DFT results

Sn₄C₃Ge (No. 38)
functional: MACE-MPA-0 (machine-learned potential)
formation energy: 0.71 eV/atom

SnPtS₄, nanosheet
functional: BLYP
electron affinity: 4.78 eV

O1-CoO₂ (No. 164)
functional: vdW-DF-cx
lowest optical phonon at the zone centre (negative if imaginary): 457.7 cm⁻¹

BiSbTe₃ (No. 11), (001)-plane biaxial strain: +1%, cell clamped out of plane
functional: PBE+D3(BJ)
mean distance to the nearest neighbour: 3.033 Å
shortest distance from Te to its first shell of neighbours: 2.948 Å
longest distance from Te to its first shell of neighbours: 3.242 Å

FeCoPtNi (No. 47), +4.5% shear deformation between [010] and [100]
functional: LDA
density of states within about 0.2 eV of the Fermi level: 0.786 states/eV per atom
mean Fermi velocity: 3.396 10⁵ m/s
spin polarisation near the Fermi level: -29.14 %
largest spin moment on one atom: 2.699 μB
energy relative to the unstrained cell: 13.57 meV/atom
shear stress: 8.208 GPa

VFe (No. 65), in the MoFe lattice
functional: PBE
calculated band gap: 0.00 eV

diamond-cubic Ge (Fd-3m)
functional: Tersoff (force field)
volume: 22.6 Å³/atom
experimental value: volume 22.64 Å³/atom (298 K, diffraction)

Sr₂ZrSnO₆ (No. 87), biaxially strained by +2% in the (110) plane
functional: PBE+SOC
remark: doubtful
mean electron effective mass: 0.50 m_e

B3 ZnO
functional: revPBE
volume: 12.6 Å³/atom
experimental value: ZnO (P63mc): volume 11.90 Å³/atom (293 K, diffraction)

ScIn2GaN4 (C2/m)
functional: PBEsol
mean electron effective mass: 0.13 m_e

YScGa2N4 (R3m)
functional: PET-MAD-S 1.6 (machine-learned potential)
lowest optical phonon at the zone centre (negative if imaginary): -117.2 cm⁻¹

ordered AlAs₀.₅Sb₀.₅ (No. 160)
functional: PET-OMat-S (machine-learned potential)
volume: 26.8 Å³/atom

ordered Sn₀.₅Si₀.₅HfO₄ (No. 47)
functional: PBEsol
mean electron effective mass: 0.38 m_e

AlCo (No. 187)
functional: PBEsol
net magnetic moment: 0.30 μB/atom

Co₂Pd₃Ni₃Ge₈ (No. 6), biaxially strained by +0.8% in the (100) plane
functional: PBE
lattice constant a: 5.542 Å
lattice constant b: 3.479 Å
lattice constant c: 12.28 Å
density: 8.379 g/cm³
mean distance to the nearest neighbour: 2.409 Å
shortest distance from Co to its first shell of neighbours: 2.390 Å

MgAl2ZrO6 (P4/mmm)
functional: PBE
volume: 9.8 Å³/atom

NaLaZr₂O₆ (No. 38)
functional: r2SCAN+D3(BJ)-ATM
remark: doubtful
mean electron effective mass: 0.81 m_e

Ga7AlBi8 (P-4m2)
functional: rSCAN
remark: doubtful
density of states within about 0.4 eV of the Fermi level: 0.077 states/eV per atom

InGaAl2N4 (Cm)
functional: HSE06@PBE
calculated smallest direct gap: 2.728 eV

Pb₆CdSe₇ (No. 166)
functional: r2SCAN
remark: doubtful: it includes the strain energy of another functional's geometry
formation energy: -0.67 eV/atom

ZnSiSb2 (R3m)
functional: MACE-MPA-0 (machine-learned potential)
remark: without LO-TO splitting
highest zone-center phonon frequency: 333 cm-1

ordered Cd₀.₂Hg₀.₈S (No. 160)
functional: PBEsol
density: 7.033 g/cm³
mean distance to the nearest neighbour: 2.543 Å
lattice constant a: 4.159 Å
lattice constant c: 50.83 Å
mean distance from the Hg site to its 4 nearest neighbours: 2.548 Å

CuIn₂GeO₆ (No. 187), (11-20)-plane biaxial strain: +3%, cell clamped out of plane
functional: LDA
largest spin moment on one atom: 0.576 μB
mean in-plane stress, positive in tension: 10.12 GPa

CuBiO₂ (No. 71)
functional: vdW-DF-C09
mean electron effective mass: 0.34 m_e